{"compound": "SrRuS3", "space_group": "No. 221", "method": "SevenNet-l3i5 (machine-learned potential)", "remark": "without LO-TO splitting", "highest phonon wavenumber at q = 0 (without LO–TO splitting) [1/cm]": 258}
{"compound": "brucite MgH2O2", "space_group": "No. 164", "system": "+4.5% shear strain between [0001] and [1-100]", "method": "PBE+D3(BJ)", "remark": "without LO-TO splitting", "highest phonon wavenumber at q = 0 (without LO–TO splitting) [1/cm]": 3749, "observed": "unstrained MgH2O2 (brucite, P-3m1): highest zone-centre phonon = 3698 cm⁻¹ (powder, FTIR)"}